DFT results

Mo4Ru6CoNi [Cm, #8], +1.5% [001] uniaxial strain, lateral dimensions fixed; HISS; calculated band-gap energy: 0.00 eV
IrCu15 [P-6m2, #187]; DFT (r2SCAN); calculated band-gap energy: 0.00 eV
UFeS3 [Cmcm, #63], +2.4% uniaxial deformation along [001]; DFT (LDA); calculated band-gap energy: 0.00 eV
Fe4Pt6CoNi [P4/mmm, #123]; hybrid DFT (HSE06); calculated band-gap energy: 0.00 eV
Ru4ZnGa5 [P4/mmm]; SG4; calculated band-gap energy: 0.00 eV
Ge2Bi2Te5 [P1, #1], P1 configuration, 44% heteroatomic pairs; PBE0; calculated band-gap energy: 1.40 eV
Sc3Pd2Cu [P-3m1, #164], at the lattice parameters of Sc3Au2Cu; HISS; calculated band-gap energy: 0.00 eV
Ba2LuBiAu2Te6 [C2/m, #12]; HISS+SOC; calculated band-gap energy: 0.57 eV
Zn3SeTe2 [Cc, #9]; HSE03; calculated band-gap energy: 1.97 eV
SbSeBr [P3m1], P3m1 order with 12% unlike pairs; HSE06+D3(BJ); calculated band-gap energy: 0.00 eV [observed: SbSeBr (SbSI type, Pnma): band gap 1.84 eV]
AgTlO2 [R-3m]; DFT (r2SCAN); calculated band-gap energy: 0.00 eV
CrPd2Ag [P4/mmm, #123], at p = 4 GPa; PBEsol+SOC; calculated band-gap energy: 0.00 eV
UMn2Ge2 [I4/mmm, #139], +2.4% equibiaxial strain in (001); HISS; calculated band-gap energy: 0.00 eV [observed: unstrained UMn2Ge2 (I4/mmm): band gap 0 eV (a metal, no gap)]
NbSCl2 [C2, #5]; rev-vdW-DF2; calculated band-gap energy: 0.69 eV
Pb5SnZnSe7 [R3m, #160]; hybrid DFT (HSE06); calculated band-gap energy: 0.57 eV
tin ditelluride [P-6m2, #187]; hybrid DFT (HSE06); calculated band-gap energy: 0.00 eV
ScAgZnAl [F-43m, #216]; HSE12; calculated band-gap energy: 0.00 eV
AuBiTe [C2/c, #15], at the lattice parameters of AuSbTe; rMS-RPBEl (remark: doubtful: the gap is so narrow that the bands may be crossed or inverted); calculated band-gap energy: 0.09 eV
TiAu4 [I4/m], +2% biaxial strain in the (001) plane; DFT-PBEsol; calculated band-gap energy: 0.00 eV
CsCuSe [Cmcm, #63]; DFT-PBEsol; calculated band-gap energy: 1.50 eV
InAl3As4 [Cmmm, #65]; TASK; calculated band-gap energy: 0.00 eV
Cs2MnF5 [P4/mmm], +1.5% biaxial strain in the (001) plane; DFT (LDA) (remark: not the ground state); calculated band-gap energy: 0.00 eV
VNi7 [Fm-3m], +1% biaxial strain in the (001) plane; DFT-PBEsol; calculated band-gap energy: 0.00 eV
carbon diselenide [Pa-3, #205]; DFT (LDA); calculated band-gap energy: 2.48 eV
RuAlC [P21/m, #11]; mBEEF; calculated band-gap energy: 0.00 eV
BaZrPd2Sb2 [P-3m1, #164], +3% equibiaxial strain in (0001); WC; calculated band-gap energy: 0.00 eV
TaNbZn4Tl2 [P4/mmm, #123], +0.5% equibiaxial strain in (110); DFT-PBEsol; calculated band-gap energy: 0.00 eV
ZrPt2Cu [I4/mmm, #139]; DFT (r2SCAN); calculated band-gap energy: 0.00 eV
Ag5In2 [P-1]; hybrid DFT (HSE06); calculated band-gap energy: 0.00 eV
15R-carborundum, sheared by +2.25% between the [11-20] and [1-100] axes; hybrid DFT (HSE06); calculated band-gap energy: 2.67 eV [observed: unstrained SiC (15R, R3m): band gap 3.0 eV (indirect)]
LaYH2I4 [C2/m, #12]; r2SCAN+D3(BJ); calculated band-gap energy: 3.18 eV
HfCo2NiSi5 [P3m1, #156], +1.6% uniaxial deformation along [0001]; MS2; calculated band-gap energy: 0.00 eV